DFT results

Calculations on Ru (Im-3m) with r2SCAN+rVV10 yield a volume of 13.8 Å^3/atom. As measured, Ru (P63/mmc) has a volume of 13.57 Å³/atom (diffraction).

Calculations on orthorhombic ZnGeN2 (Pna21) (-1.5% biaxial strain in the (001) plane) with DFT (PBEsol) yield a volume of 11.1 Å^3/atom. Experimentally, unstrained ZnGeN2 (Pna21) has a volume of 11.40 Å³/atom (diffraction).

With DFT (PBEsol), we obtain for osbornite (TiN) a volume of 9.3 Å^3/atom. Experiment gives TiN (Fm-3m) a volume of 9.49 Å³/atom (diffraction).

Calculations on Cs2ZrBr3I3 (R3m) (+1% biaxial strain in the (0001) plane) with MACE-MPA-0 (machine-learned potential) yield a volume of 45.4 Å^3/atom.

Calculations on ScCu2GaO4 (P-3m1) (-3% biaxial strain in the (0001) plane) with DFT (PBE) yield a volume of 11.7 Å^3/atom.

With DFT-LDA, we obtain for ordered GaTe0.5Se0.5 (P-6m2, No. 187) (under 4 GPa) a volume of 23.8 Å^3/atom.

Calculations on CsCl-type RuAl (+1.6% [001] uniaxial strain) with revPBE yield a volume of 13.9 Å^3/atom. Measurements on unstrained RuAl (Pm-3m) find a volume of 13.39 Å³/atom (diffraction).

With PET-OMat-S (machine-learned potential), we obtain for the lead ruthenium phosphide PbRuP2 (R3m, No. 160) (under 8 GPa) a volume of 21.0 Å^3/atom.